Simulation summary

PBEsol run on PbPdHf [F-43m] (remark: doubtful) finished: static permittivity = 26.1
PBEsol run on Ca4PCl5 [C2/m], +2% uniaxial strain parallel to [100] finished: static permittivity = 7.9
PBEsol run on wolframite-type MoMgO4, pressure: 6 GPa finished: static permittivity = 14.3; vs measured: MoMgO4 (C2/m) at ambient pressure: static permittivity = 7 (polycrystal, microwave measurement)
r2SCAN+D3(BJ)-ATM run on ZrTiN2O [Fmm2] finished: static permittivity = 23.0